Calculated properties

Formula; Space group; Case; measured; Theory; Remark; Result
tantalum niobium germanide TaNbGe; I4mm, tetragonal; -; -; r²SCAN; -; formation energy -0.24 eV per atom
tin silicide SnSi7; I-42m, tetragonal; -3% biaxial strain in the (001) plane; -; LMBJ; -; theoretical lowest direct bandgap 1.270 eV
Cd4SSe3; R3m, rhombohedral; +1% biaxial strain in the (0001) plane; -; PET-OMat-S (machine-learned potential); -; "ΔE vs. the undeformed cell 1.522 meV per atom; mean in-plane normal stress in the tension-positive convention 0.819 GPa"
rubidium scandium bromide RbSc2Br7; Cmmm, orthorhombic; -; -; PET-MAD-S 1.6 (machine-learned potential); -; lowest optical phonon frequency at Γ (imaginary shown as negative) 29.33 cm^-1
indium gallium nitride InGaN2; R-3m, rhombohedral; +1.6% biaxial strain in the (10-10) plane; In0.5Ga0.5N (alloy, wurtzite, P63mc): band gap = 1.75 eV (film, 295 K, optical absorption); r²SCAN; -; theoretical lowest direct bandgap 1.023 eV
SiGe3; R-3m, rhombohedral; -; -; r²SCAN; -; formation energy 0.01 eV per atom
beryllium zinc cadmium telluride BeZn2CdTe4; P-42m, tetragonal; -; -; PET-OMat-S (machine-learned potential); -; bulk elastic modulus 44 GPa
copper indium aluminum selenide Cu2InAlSe4; I-4, tetragonal; +1.5% biaxial strain in the (001) plane; -; DD-PBE0; -; theoretical lowest direct bandgap 1.124 eV
scheelite ScVO4; -; -1.5% biaxial strain in the (001) plane; unstrained ScVO4 (I41/amd): optical gap = 3.49 eV (77 K, lowest band of the luminescence excitation spectrum); evGW0@r2SCAN; -; theoretical electronic band gap 4.63 eV
sodium lanthanum ruthenium hydride NaLaRuH6; F-43m, cubic; +2.25% shear strain between [001] and [110]; -; PBEsol; -; "ΔE vs. the undeformed cell 0.564 meV per atom; shear stress 0.767 GPa"
radium barium selenide RaBaSe2; R-3m, rhombohedral; on the lattice of RaSrSe2; -; SOGGA; without LO-TO splitting; highest optical phonon frequency at Γ 144 cm^-1
scandium aluminum nitride Sc3Al2N5; R-3m, rhombohedral; -; -; PBEsol; doubtful; κph ∥ c at 300 K 20.25 W/(m K)
TiPdCuIn intermetallic; F-43m, cubic; -; -; PBEsol; -; "electronic DOS in a window of about ±0.2 eV centered on the Fermi energy 0.505 states/eV per atom; Fermi-surface average of vF 3.331 10⁵ m/s; isotropic shear modulus μ (Hill approximation) 36.31 GPa; Young's modulus E in the Hill approximation 100.8 GPa; elastic stiffness c11 162.6 GPa; elastic stiffness c12 143.9 GPa"
Ti4C3N; Pm-3m; -; -; rev-vdW-DF2; -; electronic DOS in a window of about ±0.2 eV centered on the Fermi energy 0.227 states/eV per atom
zinc-blende CdSe; F-43m; +3% uniaxial strain along [111], other dimensions held; -; Stillinger-Weber (force field); -; "ΔE vs. the undeformed cell 7.644 meV per atom; σ (uniaxial, tension positive) 2.905 GPa"
fcc Ir; Fm-3m, cubic; -; volume = 14.15 Å³/atom (diffraction); optB86b-vdW; -; average volume per atom 14.4 Å³ per atom
barium magnesium oxide Ba2MgO3; Immm, orthorhombic; -; -; PBEsol+D3(BJ); -; average volume per atom 16.5 Å³ per atom
Mg2Pd3Ga intermetallic; P-3m1, trigonal; -; -; r2SCAN+D3(BJ)-ATM; -; electronic DOS in a window of about ±0.2 eV centered on the Fermi energy 0.368 states/eV per atom
ZnSiN2; I-42d, tetragonal; +1% biaxial strain in the (001) plane, other dimensions held; -; DD-r2SCANH; -; theoretical electronic band gap 5.17 eV
ferroelectric LiTaO3; R3c; -; volume = 10.56 Å³/atom (diffraction); r2SCAN+D3(BJ)-ATM; -; average volume per atom 10.4 Å³ per atom
cesium titanium selenide Cs2TiSe3; Cmcm, orthorhombic; on the lattice of Cs2ZrSe3; -; DD-r2SCANH; -; theoretical electronic band gap 2.88 eV
Pt5Pd3 intermetallic; R-3m, rhombohedral; -; -; r2SCAN+D3(BJ); -; formation energy -0.04 eV per atom
Rb2HOBr; P2_1/m, monoclinic; -; -; r2SCAN+D3(BJ)-ATM; -; static k value 5.6
CaCuPN; P4/nmm; -; -; HSE06; without LO-TO splitting; highest optical phonon frequency at Γ 994 cm^-1
potassium gold phosphide K3Au3P2; R-3m, rhombohedral; -; -; PBEsol; doubtful; hole effective mass mh* harmonically averaged over directions 0.462 m0
tetragonal PbTiO3; P4mm; -1% uniaxial strain along [100]; -; GW (G0W0 from PBEsol); -; theoretical lowest direct bandgap 3.797 eV
HfSnSe3Te; P3m1, trigonal; -; -; rVV10; -; lowest optical phonon frequency at Γ (imaginary shown as negative) 21.04 cm^-1
rock-salt GaTe; Fm-3m; -1% uniaxial strain along [111]; unstrained GaTe (monoclinic, C2/m): density = 5.44 g/cm³; r²SCAN; -; "lattice parameter a 5.854 Å; density 6.535 g cm⁻³; average nearest-neighbor distance ⟨dNN⟩ 2.927 Å; min. Ga–1NN distance 2.927 Å; maximum first-shell Ga–neighbour separation r_max 2.927 Å; mean transverse strain ε_trans 0.324 %"
beryllium zinc mercury telluride BeZnHgTe3; Cc, monoclinic; -; -; SCAN+rVV10; -; electron band mass 0.10 m0
zinc zirconium lead oxide ZnZrPbO5; P-1, triclinic; -; -; SevenNet-0 (machine-learned potential); -; lowest optical phonon frequency at Γ (imaginary shown as negative) 61.40 cm^-1
MnGaGe; P4/nmm; -3.6% biaxial strain in the (100) plane, other dimensions held; unstrained MnGaGe (Cu2Sb type, P4/nmm): saturation moment per atom = 0.553 μB; MS-PBEl; -; magnetization M 0.62 μ_B/atom
CoSbS; Pmn2_1, orthorhombic; on the lattice of CoAsS; -; TM; -; electronic DOS in a window of about ±0.2 eV centered on the Fermi energy 0.105 states/eV per atom